We ran r2SCAN+rVV10 shifted to the HSE06 gap on Ca2SeI2 [R-3m] and found that its refractive index at long wavelengths is 2.05, its electronic permittivity is 4.21, its refractive index at 589 nm is 2.12, its birefringence at long wavelengths is 0.008, its birefringence at 589 nm is 0.010 and its Abbe number is 20.
We ran r2SCAN+U shifted to the HSE06 gap on VMgSiO5 [Cc] and found that its refractive index at long wavelengths is 1.92, its electronic permittivity is 3.68, its refractive index at 589 nm is 1.97, its birefringence at long wavelengths is 0.193, its birefringence at 589 nm is 0.219 and its Abbe number is 26.
We ran r2SCAN shifted to the HSE06 gap on OsSrK2O5 [Immm] and found that its refractive index at long wavelengths is 2.29, its electronic permittivity is 5.25, its refractive index at 589 nm is 2.92, its birefringence at long wavelengths is 0.398, its birefringence at 589 nm is 1.610 and its onset of direct absorption at 1 per μm is 1.55 eV.
We ran r2SCAN shifted to the HSE06 gap on Al3Sc3C2O5 [P63/mmc] and found that its refractive index at long wavelengths is 2.40, its electronic permittivity is 5.74, its refractive index at 589 nm is 2.60, its birefringence at long wavelengths is 0.098, its birefringence at 589 nm is 0.153 and its onset of direct absorption at 1 per μm is 2.84 eV.
Experimentally, GeS (Pnma) has a refractive index of 3.5 (single crystal, 298 K, zero-frequency limit, electronic part only) and an electronic permittivity of 14.8 (along c). We ran r2SCAN shifted to the HSE06 gap on GeS [P42/mnm] and found that its refractive index at long wavelengths is 4.46, its electronic permittivity is 19.9, its refractive index at 589 nm is 5.50, its birefringence at long wavelengths is 0.756, its birefringence at 589 nm is 1.438 and its onset of direct absorption at 1 per μm is 0.59 eV.
We ran r2SCAN shifted to the HSE06 gap with spin–orbit coupling on PtCeCl6 [C2/m] and found that its refractive index at long wavelengths is 2.19, its electronic permittivity is 4.79, its refractive index at 589 nm is 2.75, its birefringence at long wavelengths is 0.421, its birefringence at 589 nm is 1.427 and its onset of direct absorption at 1 per μm is 1.73 eV.
We ran r2SCAN shifted to the HSE06 gap on CuAg3O2 [R-3m] and found that its refractive index at long wavelengths is 2.48, its electronic permittivity is 6.13, its refractive index at 589 nm is 2.68, its birefringence at long wavelengths is 0.009, its birefringence at 589 nm is 0.072 and its onset of direct absorption at 1 per μm is 1.92 eV.
We ran r2SCAN shifted to the HSE06 gap on NaTl3W2O8 [P-3m1] and found that its refractive index at long wavelengths is 2.03, its electronic permittivity is 4.13, its refractive index at 589 nm is 2.09, its birefringence at long wavelengths is 0.042, its birefringence at 589 nm is 0.045 and its Abbe number is 26.
When PbInClF2 [P21/m] is calculated with r2SCAN+rVV10 shifted to the HSE06 gap, the refractive index at long wavelengths is 2.04, the electronic permittivity is 4.15, the refractive index at 589 nm is 2.14, the birefringence at long wavelengths is 0.038, the birefringence at 589 nm is 0.056 and the Abbe number is 13.
When CaMn2SnO6 [R3] is calculated with r2SCAN+U shifted to the HSE06 gap, the refractive index at long wavelengths is 2.48, the electronic permittivity is 6.14, the refractive index at 589 nm is 3.27, the birefringence at long wavelengths is 0.037, the birefringence at 589 nm is 0.131 and the onset of direct absorption at 1 per μm is 1.88 eV.
We ran r2SCAN+U shifted to the HSE06 gap on Fe2La2LiPo2O12 [P3] and found that its refractive index at long wavelengths is 2.22, its electronic permittivity is 4.91, its refractive index at 589 nm is 2.31, its birefringence at long wavelengths is 0.112, its birefringence at 589 nm is 0.153 and its onset of direct absorption at 1 per μm is 1.33 eV.
When Zn4CdTe4S [Imm2] is calculated with r2SCAN+rVV10 shifted to the HSE06 gap, the refractive index at long wavelengths is 2.66, the electronic permittivity is 7.09, the refractive index at 589 nm is 2.97, the birefringence at long wavelengths is 0.019, the birefringence at 589 nm is 0.047 and the onset of direct absorption at 1 per μm is 2.18 eV.
We ran r2SCAN+U shifted to the HSE06 gap on PbMnSe2O8 [R32] and found that its refractive index at long wavelengths is 1.92, its electronic permittivity is 3.70, its refractive index at 589 nm is 1.96, its birefringence at long wavelengths is 0.034, its birefringence at 589 nm is 0.036 and its Abbe number is 35.
We ran r2SCAN+rVV10 shifted to the HSE06 gap on ZrK2I6 [R-3] and found that its refractive index at long wavelengths is 2.13, its electronic permittivity is 4.54, its refractive index at 589 nm is 2.34, its birefringence at long wavelengths is 0.023, its birefringence at 589 nm is 0.065 and its onset of direct absorption at 1 per μm is 2.76 eV.
When Ag2GeSiSe4 [Pmn21] is calculated with r2SCAN+rVV10 shifted to the HSE06 gap, the refractive index at long wavelengths is 2.93, the electronic permittivity is 8.58, the refractive index at 589 nm is 3.61, the birefringence at long wavelengths is 0.689, the birefringence at 589 nm is 1.684 and the onset of direct absorption at 1 per μm is 2.27 eV.
We ran r2SCAN+U shifted to the HSE06 gap on WMnBiO6 [Cc] and found that its refractive index at long wavelengths is 2.30, its electronic permittivity is 5.30, its refractive index at 589 nm is 2.41, its birefringence at long wavelengths is 0.110, its birefringence at 589 nm is 0.127 and its onset of direct absorption at 1 per μm is 2.86 eV.
We ran r2SCAN+rVV10 shifted to the HSE06 gap on HfAgKCl6 [P-31c] and found that its refractive index at long wavelengths is 1.75, its electronic permittivity is 3.06, its refractive index at 589 nm is 1.78, its birefringence at long wavelengths is 0.031, its birefringence at 589 nm is 0.036 and its Abbe number is 32.
When HfCu2Li2S4 [C2/m] is calculated with r2SCAN shifted to the HSE06 gap, the refractive index at long wavelengths is 2.69, the electronic permittivity is 7.24, the refractive index at 589 nm is 3.01, the birefringence at long wavelengths is 0.310, the birefringence at 589 nm is 0.517 and the onset of direct absorption at 1 per μm is 1.69 eV.
When stannite-type SnCdCu2Te4 is calculated with r2SCAN+rVV10 shifted to the HSE06 gap, the refractive index at long wavelengths is 3.45, the electronic permittivity is 11.9, the refractive index at 589 nm is 2.92, the birefringence at long wavelengths is 0.201, the birefringence at 589 nm is 0.051 and the onset of direct absorption at 1 per μm is 0.74 eV.
We ran r2SCAN+rVV10 shifted to the HSE06 gap on NaAgCdSe2 [P3m1] and found that its refractive index at long wavelengths is 2.59, its electronic permittivity is 6.69, its refractive index at 589 nm is 2.68, its birefringence at long wavelengths is 0.026, its birefringence at 589 nm is 0.044 and its onset of direct absorption at 1 per μm is 0.81 eV.
We ran r2SCAN shifted to the HSE06 gap on NpLuRa2O6 [Fm-3m] and found that its refractive index at long wavelengths is 2.01, its electronic permittivity is 4.03, its refractive index at 589 nm is 2.05, its Abbe number is 35, its onset of direct absorption at 1 per μm is 3.48 eV and its theoretical onset above band gap is 0.43 eV.
When BaMnO4B [Pnma] is calculated with r2SCAN+U shifted to the HSE06 gap, the refractive index at long wavelengths is 1.90, the electronic permittivity is 3.60, the refractive index at 589 nm is 1.94, the birefringence at long wavelengths is 0.127, the birefringence at 589 nm is 0.148 and the Abbe number is 27.
We ran r2SCAN+rVV10 shifted to the HSE06 gap on RuAgRbBr6 [C2] and found that its refractive index at long wavelengths is 2.28, its electronic permittivity is 5.21, its refractive index at 589 nm is 2.03, its birefringence at long wavelengths is 0.384, its birefringence at 589 nm is 0.163 and its onset of direct absorption at 1 per μm is 1.31 eV.
We ran r2SCAN shifted to the HSE06 gap on RbLaN4H8 [C2/c] and found that its refractive index at long wavelengths is 1.65, its electronic permittivity is 2.72, its refractive index at 589 nm is 1.68, its birefringence at long wavelengths is 0.036, its birefringence at 589 nm is 0.046 and its Abbe number is 31.